First-principles data

β-O2Pb in P42/mnm, no. 136, +2.4% (100) biaxial strain by DFT-PBEsol → volume per atom 14.3 Å³ per atom; vs experimental value: unstrained O2Pb (P42/mnm): volume 13.88 Å³/atom (diffraction)